Computed values

HSE06 hybrid DFT gives β-lithium nitridoborate a calculated min. direct gap of 4.80 eV.
r2SCAN+U predicts that MgNiAs2O6 (P1) has a maximum local magnetic moment of 1.71 μB, a μ_0M of 0.00 T and an energy advantage of parallel spin alignment over the best alternative arrangement of -2 meV per magnetic atom.
r2SCAN+U predicts that CuNbO3 (C2/m) has a magnetic moment per atom of 0.00 μB/atom.
HSE06 fit to orders gives Bi2FeO6 (C2/c) (transition: Néel) a mean-field Néel temperature T_N from HSE06 energy mapping of 38 K, a Curie-Weiss temperature from HSE06 energy mapping of -27 K, a spin-wave bandwidth (HSE06, total-energy mapping) of 11 meV and a magnon speed from a fit to HSE06 energies of magnetic configurations of 4.9 km s⁻¹.
HSE06 hybrid DFT gives CuGeAsSe (R3m) a calculated VBM–CBM gap of 0.00 eV.
r2SCAN+U gives La3VO6 (Cmc21) a crystal density of 5.85 g/cc and an energy relative to the most stable decomposition products of 64 meV per atom.
r2SCAN meta-GGA predicts that ZnMoN2 (P63mc) has a crystal density of 7.49 g/cc, an energy relative to the most stable decomposition products of 8 meV per atom and an E_coh per atom of 4.60 eV per atom.
HSE06 hybrid DFT gives La3MnRuS7 (P21) a calculated min. direct gap of 0.66 eV.
r2SCAN+rVV10 predicts that 2H-WTe2 (P63/mmc) has a magnetic moment per atom of 0.00 μB/atom.
r2SCAN meta-GGA gives Cs2CeCl6 (Fm-3m) a volume of 34.1 Å³ per atom. Experimentally, Cs2CeCl6 (P-3m1) has a volume of 32.48 Å³/atom (diffraction).
HSE06 hybrid DFT predicts that SrCa2Sb2 (P-3m1) has a calculated VBM–CBM gap of 1.73 eV.
r2SCAN meta-GGA predicts that Ti3Nb13 (Amm2) has a K_0 of 159 GPa.
r2SCAN meta-GGA gives silicon a formation energy from the elements of 0.00 eV per atom.
r2SCAN meta-GGA predicts that the (114) surface plane of Li2AgAsS4 (I-42m) has a surface energy σ of 0.45 J/m².
r2SCAN meta-GGA gives the (0001) surface plane of Cr4AlGeC2 (P-6m2) a work function φ of 5.17 eV.
r2SCAN+rVV10 gives the (2-10) surface of In5SnSb3Te (P1) a surface energy σ of 0.54 J/m².
the RPA on the volume (on PBEsol's orbitals) gives NaPd3H2 (Cmmm) a V_RPA of 11.28 Å³ per atom.
r2SCAN meta-GGA gives the (015) surface plane of TiWP2 (Imm2) a surface energy σ of 2.32 J/m².
rev-vdW-DF2 gives Sr2Bi2S5 (Pnma) a formation energy from the elements of -1.24 eV per atom.
r2SCAN meta-GGA gives SrTe2 (I4/mcm) a K_0 of 35 GPa.
r2SCAN meta-GGA predicts that the (010) surface plane of MgVO3 (Cmcm) has a surface energy σ of 0.88 J/m².
r2SCAN meta-GGA gives La2Co2O3Te2 (I4/mmm) a volume of 19.1 Å³ per atom.
r2SCAN meta-GGA gives the (100) surface plane of ordered Mg0.75Zn0.25O (Pm-3m) a surface energy σ of 1.02 J/m².
HSE06 hybrid DFT gives Al2SnTe (I-42d) a calculated min. direct gap of 1.71 eV.
r2SCAN meta-GGA gives MnNi6Al (Fm-3m) a magnetic moment per atom of 0.78 μB/atom. When MnNi6Al (alloy, Pm-3m) is measured, the saturation moment per atom is 0.4662 μB (vibrating sample magnetometer down to 4.2 K).
the RPA on formation and cohesion (on r2SCAN's orbitals) predicts that NaMgVO4 (Cmcm) has a ΔE_f^RPA of -2.59 eV per atom.
the RPA on formation and cohesion (on r2SCAN's orbitals) predicts that FeB-type YCu (Pnma) has a RPA atomization energy per atom of 4.01 eV per atom and a ΔE_f^RPA of -0.24 eV per atom. Experiment gives YCu (Pm-3m) a formation enthalpy of -39 kJ/mol.
r2SCAN+rVV10 predicts that the (213) surface plane of chalcopyrite CdSnSb2 has a surface energy σ of 0.61 J/m².
derived from diffusion Monte Carlo on cohesion (with LDA's fixed nodes) and from the RPA on formation and cohesion (on r2SCAN's orbitals) gives SrAlSiN3 (P21) a cohesive energy missed by the RPA of 0.19 eV per atom.
r2SCAN+rVV10 predicts that SiSe (Pnma) has a calculated VBM–CBM gap of 0.14 eV.
r2SCAN+rVV10 gives Sr2Te3 (P-1) a K_0 of 32 GPa.
r2SCAN meta-GGA gives EuSnI4 (P21) a formation energy from the elements of -1.18 eV per atom.